Calculations on In8BiAg8Te7S7At (P1) with HSEsol yield an energy of formation of -0.4 eV per atom.
Calculations on Zn4Li7NaGe4Se8S8 (P1) with r2SCAN+rVV10 yield a density of 3.60 g/cm³, an energy above competing phases of 15 meV/atom and a cohesive energy of 3.50 eV/atom.
With r2SCAN, we obtain for the (100) surface of FeAl (P4/mmm) a surface energy of 2.3 J/m².
With r2SCAN, we obtain for the (10-14) surface of Ca3SiO (R-3m) (remark: may be polar) a surface energy of 1.0 J/m².
With r2SCAN+rVV10, we obtain for Mg2YSbN4 (P2/c) a net moment of 0.0 μB per atom.
With HSE06, we obtain for Ba3GeI2 (C2/m) a calculated least direct gap of 0.74 eV.
Calculations on ordered AlSb0.2As0.8 (I-4) with r2SCAN+rVV10 yield an energy of formation of -0.5 eV per atom.
With r2SCAN+rVV10, we obtain for SbAs3O6 (P4332) a volume of 16 Å³ per atom.
Calculations on HfGeO4 (I41/a) with derived from the study of a defect (r2SCAN, against HSE06's band edges), and from the study of self-trapping (r2SCAN, with the carrier's self-interaction removed) yield a cost of replacing a hole by a proton of -1.14 eV.
Calculations on Pt9Pd4Hf2 (P63/mcm) with r2SCAN yield a volume of 16 Å³ per atom.
With HSE06, we obtain for TiO2 (Pbcn) a calculated least direct gap of 3.54 eV. When TiO2 (anatase, I41/amd) is measured, the smallest direct gap is 3.98 eV (experiment quoted from earlier work).
Calculations on Al2Ru2La2B (I4/mmm) with PBEsol yield a shear modulus of 45 GPa and a Young's modulus of 115 GPa.